First-principles data

With GGA-PBEsol, we obtain for monoclinic PbZnS2 (space group Cm, No. 8) (+1.5% biaxial strain in (010), no Poisson relaxation) a mean nearest-neighbour (NN) spacing of 2.409 Å, a minimum first-shell distance around Zn of 2.243 Å and a longest center-to-vertex distance in the Zn coordination polyhedron of 2.267 Å.

With GGA-PBEsol, we obtain for a sheet of InAlO3 a mean nearest-neighbour (NN) spacing of 1.965 Å, a vertical distance between the top and bottom atoms of 4.795 Å, an a of 3.099 Å and a mean distance between the indium site and the 4 closest atoms of 2.026 Å.

With GGA-PBE, we obtain for an atomically thin sheet of GeSSe (biaxial in-plane strain ε = +1.5%) a mean nearest-neighbour (NN) spacing of 2.511 Å, a vertical distance between the top and bottom atoms of 2.882 Å, a minimum first-shell distance around Ge of 2.483 Å and a longest center-to-vertex distance in the Ge coordination polyhedron of 2.565 Å.

With GGA-PBEsol, we obtain for Pb2TiSnO6 (space group Pmm2) (+1.5% biaxial strain in the (001) plane, other dimensions held) a mean nearest-neighbour (NN) spacing of 2.058 Å, a minimum first-shell distance around Pb of 2.496 Å and a longest center-to-vertex distance in the Pb coordination polyhedron of 2.921 Å.

Calculations on orthorhombic AuCuHgI4 (space group P222, No. 16) (constrained to the AgCuHgI4 lattice) with GGA-PBE yield a mean nearest-neighbour (NN) spacing of 2.713 Å and a mean distance between the gold site and the 4 closest atoms of 2.844 Å.

With GGA-PBEsol, we obtain for Zr2AgCuSi4 (space group P-4m2) (+1% uniaxial strain along [110], other dimensions held) a mean nearest-neighbour (NN) spacing of 2.612 Å, a minimum first-shell distance around Si of 2.543 Å and a longest center-to-vertex distance in the Si coordination polyhedron of 2.810 Å.

With GGA-PBEsol, we obtain for orthorhombic dicobalt phosphide (-2.25% axial strain along [001] at fixed cross-section) a mean nearest-neighbour (NN) spacing of 2.131 Å, a minimum first-shell distance around P of 2.095 Å and a longest center-to-vertex distance in the P coordination polyhedron of 2.481 Å.

In the lab, PbTiO3 (Pm-3m) shows a = 3.96 Å (cubic perovskite). Calculations on cubic lead(II) titanate (starting from the Pm-3m structure) with r²SCAN yield a mean nearest-neighbour (NN) spacing of 2.133 Å, an a of 3.940 Å and a closest interatomic contact involving lead of 2.786 Å.

Calculations on rhombohedral germanium(II) telluride (+1.5% axial strain along [11-20] at fixed cross-section) with GGA-PBEsol yield a mean nearest-neighbour (NN) spacing of 2.835 Å, a minimum first-shell distance around Ge of 2.835 Å and a longest center-to-vertex distance in the Ge coordination polyhedron of 3.151 Å.

Calculations on Hg2SSe (space group Cm) (on the lattice of Cd2SSe) with r²SCAN yield a mean nearest-neighbour (NN) spacing of 2.575 Å and a mean distance between the mercury site and the 4 closest atoms of 2.606 Å.

With GGA-PBEsol, we obtain for monoclinic In2SiGeO7 (space group Cm, No. 8) (+1.6% axial strain along [001] at fixed cross-section) a mean nearest-neighbour (NN) spacing of 1.769 Å, a minimum first-shell distance around O of 1.617 Å and a longest center-to-vertex distance in the O coordination polyhedron of 1.766 Å.

Calculations on rhombohedral NiAl (nickel monoaluminide) (space group R-3m, No. 166) (constrained to the NiPt lattice) with GGA-PBE yield a mean nearest-neighbour (NN) spacing of 2.503 Å and a mean distance between the aluminum site and the 12 closest atoms of 2.734 Å.

Calculations on a sheet of MnSiS3 (on the lattice of ZnSiS3) with rev-vdW-DF2 yield a mean nearest-neighbour (NN) spacing of 2.361 Å, a vertical distance between the top and bottom atoms of 5.482 Å and a mean distance between the manganese site and the 3 closest atoms of 2.331 Å.

With GGA-PBE, we obtain for orthorhombic HfPdSi (space group Pnma, No. 62) (+0.75% [001]/[010] shear strain) a mean nearest-neighbour (NN) spacing of 2.571 Å, a minimum first-shell distance around Hf of 2.738 Å and a longest center-to-vertex distance in the Hf coordination polyhedron of 3.468 Å.

With GGA-PBEsol, we obtain for ZnSnN2 (space group R-3m) (on the lattice of ZnGeN2) a mean nearest-neighbour (NN) spacing of 2.117 Å and a mean distance between the tin site and the 6 closest atoms of 2.116 Å.

With GGA-PBEsol, we obtain for a sheet of MoS2 (+3% uniaxial strain along a shortest lattice vector, other dimensions held) a mean nearest-neighbour (NN) spacing of 2.388 Å, a vertical distance between the top and bottom atoms of 3.087 Å, a minimum first-shell distance around Mo of 2.388 Å and a longest center-to-vertex distance in the Mo coordination polyhedron of 2.409 Å.

With GGA-PBEsol, we obtain for orthorhombic FeCoNi2 (space group Pmm2, No. 25) (+2.4% biaxial strain in (010), no Poisson relaxation) a mean nearest-neighbour (NN) spacing of 2.486 Å, a minimum first-shell distance around Co of 2.476 Å and a longest center-to-vertex distance in the Co coordination polyhedron of 2.528 Å.

Calculations on orthorhombic MnCuP (space group Pnma, No. 62) (constrained to the MnNiP lattice) with DFT-LDA yield a mean nearest-neighbour (NN) spacing of 2.164 Å and a mean distance between the copper site and the 12 closest atoms of 2.468 Å.

With r²SCAN, we obtain for monoclinic CsKGe2Br6 (space group Pm, No. 6) (-3% axial strain along [100] at fixed cross-section) a mean nearest-neighbour (NN) spacing of 2.689 Å, a minimum first-shell distance around Ge of 2.475 Å and a longest center-to-vertex distance in the Ge coordination polyhedron of 2.500 Å.

Calculations on monoclinic ordered Hf0.5Zr0.5Se2 (space group C2/m, No. 12) (+6.75% [010]/[001] shear strain) with PBE+D3(BJ) yield a mean nearest-neighbour (NN) spacing of 2.653 Å, a minimum first-shell distance around Zr of 2.659 Å and a longest center-to-vertex distance in the Zr coordination polyhedron of 2.714 Å.

Experimentally, PtGa2 (Fm-3m) has a = 5.931 Å (polycrystal, Guinier powder XRD). With GGA-PBE, we obtain for fluorite-type PtGa2 a mean nearest-neighbour (NN) spacing of 2.603 Å, an a of 6.011 Å and a mean distance between the gallium site and the 4 closest atoms of 2.603 Å.

With GGA-PBEsol, we obtain for AgAl (space group P63/mmc) (on the lattice of CoAl) a mean nearest-neighbour (NN) spacing of 2.461 Å and a mean distance between the silver site and the 12 closest atoms of 2.571 Å.

With r²SCAN, we obtain for orthorhombic CsAsBr4 (space group Cmmm, No. 65) (constrained to the CsAsI4 lattice) a mean nearest-neighbour (NN) spacing of 2.899 Å and a mean first-shell distance at the Br site of 2.746 Å.

With r²SCAN, we obtain for tetragonal Nb2RuAg (space group P4/mmm, No. 123) (constrained to the Nb2RuCu lattice) a mean nearest-neighbour (NN) spacing of 2.693 Å and a mean distance between the silver site and the 12 closest atoms of 2.870 Å.